Simulation summary

Within B3LYP, coesite (SiO2) (under biaxial strain of +1% in the (010) plane, other dimensions fixed) is found to have a calculated VBM–CBM gap of 7.92 eV. In the lab, unstrained SiO2 (phase not stated) shows a band gap of 9.0 eV (300 K).
w-AlN was studied in LDA, where its average volume per atom equals 10.1 A^3/atom. Measurements on it find a volume of 10.43 Å³/atom (diffraction).